With PBEsol0, we obtain for BiAgSrS3 (P2_1/m, No. 11) a computed band gap of 2.5 eV.
Calculations on bismuth oxide (Bi2O3) (P-3m1, No. 164) with HSE06 yield a computed band gap of 2.0 eV. Experimentally, Bi2O3 (cubic) has a band gap of 2.9 eV (300 K, approximate).
With HSE06+D3, we obtain for a 2D sheet of Ga2Mg2S5 (bilayer, parallel stacking, S over S) a computed band gap of 2.5 eV.
With HSE06, we obtain for Pt2Pd2Ni2AlGa (Pmmm) (1 + 1 superlattice) a computed band gap of 0.0 eV.
With DD-r²SCANH, we obtain for Cu3K2RbP2 (R-3m, No. 166) a computed band gap of 2.5 eV.
With r²SCAN, we obtain for MgCaSrH6 (P3m1, No. 156) (1/1 superlattice) a computed band gap of 2.9 eV.
With HSE06, we obtain for SnSiO4 (I-4m2) a computed band gap of 4.1 eV.
Calculations on CdAgRbSe2 (I-4m2, No. 119) with HSE06 yield a computed band gap of 1.6 eV.
With PBEsol+DMFT, we obtain for Fe6SiGe (Pm-3) (1 + 1 superlattice) a computed band gap of 0.0 eV.
With HSE06, we obtain for Pb3Sn3SeSTe4 (P1, No. 1) (2/2 superlattice) a computed band gap of 0.3 eV.
With HSE06, we obtain for a 2D sheet of Mn2SSe2 (parallel bilayer, Se-on-S stacking) a computed band gap of 0.0 eV.
Calculations on ordered Hf0.5Zr0.5N (P6_3/mmc, No. 194) with r²SCAN-L yield a computed band gap of 0.0 eV.
Calculations on lead diselenide (PbSe2) (I4/mcm, No. 140) with HSE06 yield a computed band gap of 0.2 eV.
Calculations on Al2SeSBrCl (Pm, No. 6) (1/1 superlattice) with evGW0@r²SCAN yield a computed band gap of 4.8 eV.
With HSE06, we obtain for Mo2Nb (P-3m1, No. 164) a computed band gap of 0.0 eV.
With HSE06, we obtain for Mo2Ni3Pt3 (R-3m) (2 + 2 superlattice) a computed band gap of 0.0 eV.
Calculations on AlB2-type yttrium diboride with MVS yield a computed band gap of 0.0 eV. In experiments on it, the band gap is 0 eV (metallic, no gap).
With GGA-PBEsol, we obtain for Lu2La2Si2O (I4/mmm, No. 139) a computed band gap of 0.0 eV.
Calculations on Hf2OsAl3 (P63/mmc) with HISS yield a computed band gap of 0.0 eV.
Calculations on a sheet of ZnSnO3 (two layers, parallel, O over Zn) with HSE12s yield a computed band gap of 0.5 eV.
With HSEsol, we obtain for GaInCd2Ag2 (Pm, No. 6) a computed band gap of 0.0 eV.
With PBE0, we obtain for Mg4CaBaSb4 (Cmme, No. 67) (2/2 superlattice) a computed band gap of 1.3 eV.
Calculations on SnHf3 (Pm-3n, No. 223) with r²SCAN-L yield a computed band gap of 0.0 eV.
Calculations on VHfS4 (P-3m1, No. 164) with rVV10+SOC yield a computed band gap of 0.0 eV.
With r²SCAN, we obtain for InTlCu2Se4 (I-4, No. 82) (1/1 superlattice) a computed band gap of 0.0 eV.
Calculations on InCuAu3 (P3m1, No. 156) with r²SCAN yield a computed band gap of 0.0 eV.
With OFR2, we obtain for Zr2TiHfS2Se6 (Pm, No. 6) (1/1 superlattice) a computed band gap of 0.3 eV.
With GGA-PBEsol, we obtain for ordered PbSe0.5S0.5 (P4/mmm, No. 123) (3/3 superlattice) (remark: doubtful: the gap is so narrow that the bands may be crossed or inverted) a computed band gap of 0.1 eV. In experiments on PbSe0.5S0.5 (alloy, Fm-3m), the band gap is 0.33 eV (300 K).
Calculations on RuV5 (Cmmm, No. 65) with optB86b-vdW yield a computed band gap of 0.0 eV.
With TM, we obtain for MoNbCN (P-3m1, No. 164) (2/2 superlattice) a computed band gap of 0.0 eV.
With rVV10, we obtain for a 2D sheet of Ni3GeTe2 (bilayer, 180° twist, Te on top of Te) a computed band gap of 0.0 eV.
With r²SCAN-L, we obtain for Bi2InAuCuAg (Pmm2, No. 25) (1/1 superlattice) a computed band gap of 0.0 eV.